According to DFT (r2SCAN), Fe1 Ge4 La2 (Amm2, No. 38) (remark: doubtful) has a formation energy per atom of -0.6 eV/atom.

According to MACE-MPA-0 (machine-learned potential), In1 Sb3 Se6 (P2_1/m, No. 11) has a formation energy per atom of -0.3 eV/atom.

At the r²SCAN+SOC level, CaYCu2Ga4 (Amm2) (remark: doubtful: it includes the strain energy of another functional's geometry) shows a formation energy per atom of -0.5 eV/atom.

According to hybrid DFT (HSE06), Cu4Zn2Si2Te7Se (P1) has a formation energy per atom of -0.3 eV/atom.

According to DFT (r2SCAN), Al2 O9 Sr3 Ti1 (P-3m1, No. 164) has a formation energy per atom of -3.1 eV/atom.

According to DFT (r2SCAN), SrCaPdNiAs4 (P1) has a formation energy per atom of -0.8 eV/atom.

At the r²SCAN+rVV10 level, Al1 Hf4 Ni1 (P4/mcc, No. 124) (remark: doubtful: it includes the strain energy of another functional's geometry) shows a formation energy per atom of -0.3 eV/atom.

According to OFR2, Ag6 Al1 Ga1 Sn8 Sr4 (I-42m, No. 121) (remark: doubtful: it includes the strain energy of another functional's geometry) has a formation energy per atom of -0.4 eV/atom.

At the DFT (LDA) level, Cu2 Sc2 Sn1 (Cmmm, No. 65) (remark: doubtful: it includes the strain energy of another functional's geometry) shows a formation energy per atom of -0.5 eV/atom.

According to WC, Sc2TiAs3 (I4/mmm) (remark: doubtful: it includes the strain energy of another functional's geometry) has a formation energy per atom of -1.3 eV/atom.

At the MS-PBEl level, Ti3NbAl8 (Cm) (remark: doubtful: it includes the strain energy of another functional's geometry) shows a formation energy per atom of -0.4 eV/atom.

At the DFT (r2SCAN) level, Mo2 Nb1 (I4/mmm, No. 139) shows a formation energy per atom of -0.1 eV/atom.

At the r²SCAN+rVV10 level, Nb1 Ni3 (P6_3/mmc, No. 194) shows a formation energy per atom of -0.3 eV/atom. When Nb1 Ni3 (Pmmn) is measured, the formation enthalpy is -127.2 kJ/mol (powder, calorimetry).

According to SevenNet-l3i5 (machine-learned potential), Ba1 O4 Sn1 Sr1 (Cmc2_1, No. 36) has a formation energy per atom of -2.3 eV/atom.

At the DFT (LDA) level, Cs2PdS2 (Immm) shows a formation energy per atom of -1.2 eV/atom.

At the DFT (r2SCAN) level, Se8 Sn2 Zr3 (C2/m, No. 12) shows a formation energy per atom of -1.2 eV/atom.